Calculated properties

In the lab, GeS (Pnma) shows a volume of 20.48 Å³/atom (diffraction). When rock-salt GeS (Fm-3m) is calculated with DFT-PBEsol, the volume is 18.9 Å³/atom.

In the lab, GaP (F-43m) shows a volume of 20.24 Å³/atom (diffraction). When zinc-blende GaP (F-43m) is calculated with DFT-PBEsol, the volume is 20.1 Å³/atom.